Calculated properties

Formula  Symmetry  Case  experiment  Theory  Remark  Result
GeSiO4 (110)  C2221, no. 20  5.0 Å thick film  -  HSE06@PBE  -  calculated smallest direct gap 6.164 eV
In6AlP5As2  R3m  Si substituting for In (site 3 of 6), 5.56% Si  -  PBE  -  lattice constant a 4.196 Å; lattice constant c 72.00 Å; mean distance from the doped site to its 4 nearest neighbours 2.366 Å; change in volume per atom -0.911 %
In3TeSeS  Cm  sheet, 3 layers  -  r2SCAN+D3(BJ)-ATM  doubtful  ionization potential 5.48 eV
Chevrel-phase LaMo6S8  -  point defect Se_S (4-fold site), substitution level 1/16  -  r2SCAN  -  lattice constant a 9.243 Å; lattice constant c 11.56 Å; mean distance from the doped site to its 4 nearest neighbours 2.622 Å; change in volume per atom 0.881 %
FeCoNi  -  (001) film, about 12 Å thick (on the ordered crystal's own axes)  -  PBE  -  net moment 1.71 μB per atom
Cs2NiPd2Se4  Fmmm  -  -  SevenNet-0 (machine-learned potential)  -  shear modulus (Hill average) 6.05 GPa; Young's modulus (Hill average) 16.04 GPa; highest zone-centre vibration of the computed cell 236.9 cm⁻¹; energy of mixing from Cs2Ni3Se4 and Cs2Pd3Se4 in the Fmmm structure -3.911 meV/atom; Poisson's ratio (Hill average) 0.325; longitudinal speed of sound in a polycrystal 2.093 km/s
Mo6C5 (110)  C2/m, no. 12  8.9 Å thick film  -  PBE  -  work function 4.04 eV
TiNbCN  P3m1, no. 156  -  -  PBE  -  density of states within about 0.4 eV of the Fermi level 0.642 states/eV per atom
Mo2SeTe3  Pmm2, no. 25  point defect Sb_Te (site 1 of 3), substitution level 1/12  -  rev-vdW-DF2  -  calculated widest gap near the Fermi level 0.361 eV; calculated gap between filled and empty levels 0.000 eV
Mg2ZnO3 (001)  Immm, no. 71  18.1 Å thick film  -  PBE  -  ionization potential 4.41 eV
RbLaO2  R-3m, no. 166  -  volume = 19.82 Å³/atom (diffraction)  PET-OMat-S (machine-learned potential)  -  volume 20.2 Å³ per atom
CdZn4S5  Cm, no. 8  point defect V_S (q = 0) (site 1 of 5), 30-atom host supercell, chemical potentials taken from the elemental phases  -  vdW-DF-cx  doubtful: it includes the strain energy of another functional's geometry  defect formation energy 2.29 eV
GeSi2N4 (010)  P21/m, no. 11  4.4 Å thick film  -  HSE06@PBE  -  calculated smallest direct gap 2.022 eV
In3PSb2  P3m1, no. 156  point defect Sn_In (next to 1 P and 3 Sb), substitution level 1/12  -  PBE  -  substitution energy 0.46 eV
antifluorite K2PtCl6 (110)  -  6.9 Å thick film  -  PBE0@PBE  -  ionization potential 8.50 eV
Mg2CdZnO4  Pm, no. 6  -  -  r2SCAN  doubtful: it includes the strain energy of another functional's geometry  energy of formation -2.15 eV per atom